Calculated properties

According to BEEF-vdW, WC (space group F-43m) has a reflectance at 589 nm of 55.32 %, a refractive index at 589 nm of 3.589, an extinction coefficient at 589 nm of 3.327, a refractive index at 193 nm of 1.448 and an extinction coefficient at 193 nm of 2.074.
At the PET-OMat-S (machine-learned potential) level, TiVN$_{2}$ (space group R-3m) (-2.25% (0001) biaxial strain, out-of-plane dimension fixed) shows an energy relative to the unstrained cell of 19.10 meV/atom and a mean in-plane stress, positive in tension of -15.60 GPa.
At the HSE06 level, Co6PtNi (space group C2/m) (+2.4% uniaxial strain along [100], other dimensions held) shows a theoretical band gap of 0.00 eV.
At the WC level, Cr$_{2}$Os (space group Fd-3m) shows a density of states within about 0.2 eV of the Fermi level of 0.759 states/eV per atom.
At the LDA level, CaMn2Sb2 (space group P-3m1) (+3% biaxial strain in the (0001) plane) (remark: not the ground state) shows a density of states within about 0.2 eV of the Fermi level of 1.358 states/eV per atom, a spin polarisation near the Fermi level of -48.76 % and a largest spin moment on one atom of 3.853 μB. Experimentally, CaMn2Sb2 (P-3m1) has an ordered moment of 3.38 μB (for Mn, by neutron diffraction, on a powder, where another study found 2.8 μB).
According to rev-vdW-DF2, SrMg$_{2}$Au$_{2}$Al$_{2}$ (space group R-3m) has a density of states within about 0.2 eV of the Fermi level of 0.495 states/eV per atom.
At the r2SCAN level, ordered Sn$_{0.2}$Ge$_{0.8}$Se (space group C2/m) shows a shortest distance from Se to its first shell of neighbours of 2.708 Å and a longest distance from Se to its first shell of neighbours of 2.946 Å.
At the rev-vdW-DF2 level, Si3GeS8 (space group I-42m) shows a formation energy of -0.63 eV per atom.